1. PtMoCSn (P3m1, No. 156), external pressure of 12 GPa: PET-OMat-S (machine-learned potential) atomic volume 15.6 Å^3/atom
2. tetragonal ZrOS (P4/nmm), -0.75% biaxial strain in the (001) plane: PET-OMat-S (machine-learned potential) atomic volume 13.8 Å^3/atom [observed: unstrained ZrOS (P213): volume 15.40 Å³/atom (diffraction)]
3. AlCuRu₂ (Pmn2₁, No. 31), +3% equibiaxial strain in (001): PBEsol atomic volume 13.5 Å^3/atom
4. ordered GeS₀.₅Se₀.₅ (R3̄m, No. 166): LDA atomic volume 20.4 Å^3/atom
5. ZnCdC₄N₄S₄ (I4̄, No. 82): PET-OMAD-S (machine-learned potential) atomic volume 20.3 Å^3/atom
6. InB₇N₈ (Cmm2, No. 35), external pressure of 2 GPa: GFN1-xTB (tight binding) atomic volume 9.6 Å^3/atom
7. rutile HfO₂: PBEsol atomic volume 12.5 Å^3/atom [observed: HfO2 (P21/c): volume 11.53 Å³/atom (diffraction)]
8. perovskite TaKO₃, +1% equibiaxial strain in (001): PBE atomic volume 13.3 Å^3/atom [observed: unstrained TaKO3 (Pm-3m): volume 12.69 Å³/atom (298 K, diffraction)]
9. Sn3Ge3P8 (R3): SevenNet-l3i5 (machine-learned potential) atomic volume 22.1 Å^3/atom
10. Cd₃STe₂ (P3m1, No. 156): PET-OMAD-S+D3(BJ) (machine-learned potential) atomic volume 29.8 Å^3/atom
11. TaHfN₂ (Amm2, No. 38): PET-OMat-S (machine-learned potential) atomic volume 11.2 Å^3/atom
12. In2PAs (P-4m2): LDA atomic volume 26.2 Å^3/atom